| Compound | Symmetry | Case | Method | Result | experimental value |
|---|---|---|---|---|---|
| HfW$_{2}$GeO$_{8}$ | P4/mmm | - | r2SCAN | density of states within about 0.4 eV of the Fermi level 0.453 states/eV per atom | - |
| ordered ZnS$_{0.5}$Se$_{0.25}$Te$_{0.25}$ | Pmm2 | -2% biaxial strain in the (010) plane | HSE06@PBE | calculated band gap 2.07 eV | - |
| KAlMo$_{2}$O$_{8}$ | P$\bar{3}$m1 | - | PBE | lattice constant a 5.609 Å; lattice constant c 7.330 Å; density 3.209 g/cm³; mean distance to the nearest neighbour 1.879 Å; shortest distance from K to its first shell of neighbours 2.967 Å; longest distance from K to its first shell of neighbours 3.799 Å | a = 5.545, c = 7.07 Å, density = 3.42 g/cm³ (directly measured density) |
| TaSbO$_{5}$ | I4mm | - | r2SCAN | mean electron effective mass 0.90 m_e | - |